Formula	Symmetry	Case	Theory	Result	measured
β-diplatinum silicide	-	-	DFT (r2SCAN)	density ρ 15.90 g cm⁻³; energy relative to competing phases 122 meV per atom; cohesive energy of the solid 5.99 eV atom⁻¹; density of states at the Fermi level 0.18 per eV per atom	density 16.271 g/cm³ (β, Fe2P type, X-ray density)
CuPSe	Cmc21	-	DFT (r2SCAN)	static relative permittivity 14.3	-
LiScSe2	Fd-3m, #227	-	DFT (r2SCAN)	ε∞ 7.24	-
KGeP	P63mc, #186	-	DFT (r2SCAN)	net spin moment 0.00 μB per atom	-
1T-platinum diselenide	-	-	HSE06 with spin-orbit coupling	Eg (HSE06+SOC) 0.19 eV; signed inversion gap at the HSE06 level (positive if normal, negative if inverted) 1.90 eV; topologically nontrivial band gap calculated with HSE06 0.00 eV	-
Cs2SrCdBr6	P-3m1	-	r2SCAN+rVV10	mean atomic volume 37.0 Å³/atom	-
zircon-type NbBO4	-	-	optB86b-vdW	calculated VBM–CBM gap 2.73 eV	-
YSc2I4Br2	P-3m1, #164	-	r2SCAN+rVV10	density ρ 4.94 g cm⁻³; energy relative to competing phases 78 meV per atom; cohesive energy of the solid 3.86 eV atom⁻¹; density of states at the Fermi level 0.66 per eV per atom	-
LiScAs2O7	C2	-	DFT (r2SCAN)	ε∞ (r2SCAN) 3.21	-
Rb3Lu2(AsO4)3	C2, #5	-	HSE06, on the structure from r2SCAN, of the electrons alone, at long wavelengths	n_HSE06 1.705; birefringence at the HSE06 level 0.014	-
LuGaF6	Fm-3m, #225	-	DFT (r2SCAN)	mean atomic volume 16.1 Å³/atom	-
BaNiSi	Pnma, #62	-	r2SCAN+rVV10, for the best-conducting or the mean polarisation	lowest plasmon energy for the most conductive or the average polarisation 10.64 eV	-
Zr3CN2	P-3m1, #164	-	DFT (r2SCAN)	Drude plasma frequency calculated with r2SCAN 7.15 eV; r2SCAN square-wire resistivity ρ (w = 8 nm, T = 300 K) 27.1 uOhm cm; Ziman resistivity ρe-ph at T = 77 K (r²SCAN) 1.21 uOhm cm; relative temperature coefficient of the electron-phonon resistivity, d(ln ρ)/dT, at 300 K 0.45 % per K; Drude relaxation time at 300 K (r2SCAN) 6.1 fs; ratio of the largest to the smallest principal resistivity calculated with r2SCAN 1.01	-
ZrP2O6	R-3, #148	-	DFT (r2SCAN)	calculated VBM–CBM gap 4.69 eV	-
TiGe	Cmcm, #63	element: Ge	PBEsol, harmonic	DFT-PBEsol per-axis ⟨u²⟩^(1/2) of Ge at T = 298 K 0.070 angstrom	-
RbBaAs	F-43m	-	hybrid DFT (HSE06)	calculated VBM–CBM gap 1.42 eV	-
titanium tin carbide MAX phase	-	-	PBEsol, Reuss's bound at 300 K	Reuss-averaged bulk modulus at 300 K (PBEsol) 141.1 GPa	bulk modulus 152 GPa (211 MAX phase, hexagonal, powder, 300 K, high-pressure synchrotron XRD in DAC)
ZrW3Tc4	Im-3m, #229	-	isotropic Eliashberg theory in PBEsol	isotropic Migdal–Eliashberg critical temperature 5.6 K	-
LiBeSb	F-43m	-	DFT (r2SCAN)	heat of formation -0.24 eV atom⁻¹	-
potassium pentavanadate (K3V5O14)	P31m, #157	-	DFT (r2SCAN)	net spin moment 0.00 μB per atom	-
Na3O(NO2)	Cmm2, #35	-	DFT (r2SCAN)	ε∞ 3.28; wavenumber of the lowest optical phonon at the Γ point 51 cm⁻¹; highest optical phonon frequency for q → 0 including the nonanalytic term 1306 cm⁻¹; average frequency of the IR-active modes 76 cm⁻¹	-
Ba2PbCl6	Fmm2, #42	-	hybrid DFT (HSE06)	calculated direct gap Eg^dir 4.77 eV; calculated fundamental gap including spin–orbit effects 3.97 eV	-
PbBrCl	Pnma	-	DFT (r2SCAN)	ε∞ (r2SCAN) 5.22	-
LiIr2O6	R3, #146	-	DFT (r2SCAN)	density ρ 8.79 g cm⁻³; cohesive energy of the solid 4.62 eV atom⁻¹; density of states at the Fermi level 0.501 per eV per atom	-
filled skutterudite YOs4P12	-	-	PBEsol, at 300 K with vibrations	V(300 K) from PBEsol including phonons 15.42 Å³/atom	-
Rb5BrF4	R-3m, #166	-	hybrid DFT (HSE06)	calculated VBM–CBM gap 4.95 eV	-
CsTi2OTe2	P4/mmm, #123	-	r2SCAN+rVV10	heat of formation -1.72 eV atom⁻¹	-
LiMg2In2	Cmcm, #63	-	r2SCAN, with faces that a learned potential relaxed and DFT didn't	energy of formation of a 5 nm nanocrystal based on surface slabs optimised with an ML potential instead of DFT -0.096 eV atom⁻¹	-
ZnBe4S5	Cm	temperature: 300, bands: hse06, carriers: holes, doping: 19	strained cells' levels (r2SCAN, without spin-orbit coupling)	deformation potential constant for holes 3.4 eV	-
Ca3H4(CN2)	R-3m, #166	-	DD-r2SCANH	minimum direct energy gap less the fundamental gap with the dielectric-dependent hybrid DD-r²SCANH 1.21 eV	-
Li4HgP2	Pmn21	-	DFT (r2SCAN)	net spin moment 0.00 μB per atom	-
Sr2CoSbO6	I4/mmm, #139	-	r2SCAN+U	mean atomic volume 12.4 Å³/atom	-